Computed values

| Compound | Space group | System | expt. | Method | E$_{form}$ [eV per atom] |
|---|---|---|---|---|---|
| LiZnHB$_{2}$O$_{5}$ | P1 | - | - | r2SCAN | -2.15 |
| UN (uranium nitride) | P6$_{3}$/mmc | spin polarization neglected | UN (Fm-3m): formation enthalpy -1.507 eV/atom (298 K) | r2SCAN | -1.01 |
| intermetallic NbMo$_{3}$Tc$_{3}$ | P$\bar{6}$m2 | - | - | r²SCAN+rVV10 | 0.03 |
| MnPb8O | C2/m | - | - | r2SCAN | -0.34 |
| intermetallic Ca$_{3}$Pt$_{4}$Ga$_{4}$ | I$\bar{4}$3m | - | - | r2SCAN | -0.93 |
| ordered AsSe$_{0.5}$S$_{0.5}$ | P1 | - | - | r²SCAN+rVV10 | -0.08 |
| ZnCr$_{2}$O$_{4}$ (zinc chromium oxide) | Fd$\bar{3}$m | - | formation enthalpy -1548.1 kJ/mol (298 K) | r²SCAN+U | -2.26 |
| K$_{2}$CN$_{2}$ | C2/m | - | - | PBEsol | -0.51 |
| ScNbO$_{4}$ (scandium niobium oxide) | C2/m | - | - | r2SCAN | -3.34 |
| UBO$_{4}$ | I4$_{1}$/amd | - | - | r2SCAN | -3.04 |
| Na$_{2}$ThS$_{3}$ (sodium thorium sulfide) | P$\bar{3}$m1 | - | - | r²SCAN+rVV10 | -1.74 |
| Pa3Os2RhP3 | I41md | - | - | r2SCAN | -1.03 |
| NaNbN$_{2}$ (sodium niobium nitride) | R$\bar{3}$m | - | - | PBE | -0.77 |
| intermetallic FeZn$_{3}$ | P6$_{3}$/mmc | - | - | r2SCAN | 0.03 |
| LuYSnI2 | P2/m | - | - | r2SCAN | -1.24 |
| rutile PdF$_{2}$ | P4$_{2}$/mnm | - | formation enthalpy -495 kJ/mol (at 298 K, by solution calorimetry) | PBE0 | -1.42 |
| K$_{2}$NiI$_{6}$ (potassium nickel iodide) | P4/mnc | - | - | r²SCAN+rVV10 | -0.79 |
| TiAl9 | Cmmm | - | - | PBE | -0.14 |
| Hf$_{7}$Ge$_{3}$O$_{20}$ | Pban | - | - | r2SCAN | -3.20 |
| MnPdP | P-62m | - | - | r2SCAN | -0.54 |
| Cs2HgPdF6 | I4/mmm | - | - | r2SCAN | -2.16 |
| KTlTe$_{2}$ (potassium thallium telluride) | I4/mcm | - | - | PBE | -0.52 |
| FeF$_{5}$ (iron fluoride) | Cmcm | - | - | r²SCAN+U | -1.71 |
| Sc3Mg2NiPb3 | P63/mcm | - | - | r2SCAN | -0.36 |